DFT results

Crystal; Symmetry; System; Functional; Remark; Computed band gap [eV]; expt.
orthorhombic ordered WGe0.5Si1.5; Amm2; ε_biax = -0.8% in the (001) plane; PW91; -; 0.00; -
ordered W0.5Mo0.5Se2; -; atomically thin sheet; HSEsol; doubtful: the step to a band edge, which was taken from another method's bands, may not hold here; 0.25; -
tetragonal ordered Cd0.2Zn0.8Se; I-4m2; -; DFT-HSE06; -; 2.01; Cd0.2Zn0.8Se (alloy, zincblende, F-43m): band gap 2.37 eV (film, 300 K, spectroscopic ellipsometry)
GeSn2ZnO4; Imm2; at 3 GPa; DFT (LDA); -; 1.04; -
GaBNP; P-6m2; +1.2% biaxial strain in the (0001) plane; HSE06@PBE; -; 0.65; -
tetragonal ordered Zr0.5Ti0.5O2; I-4m2; -1.2% strain applied along the [110] axis; DFT-PBEsol; -; 2.31; unstrained Zr0.5Ti0.5O2 (alloy, Pbcn): band gap 3.65 eV (diffuse reflectance at room temperature)
Ga2AlSb3; Imm2; -; HSE06@PBE; -; 0.79; -
orthorhombic ordered Zr0.125Ti0.875Si; Pmmm; +1% strain applied along the [100] axis; DFT-PBEsol; -; 0.00; -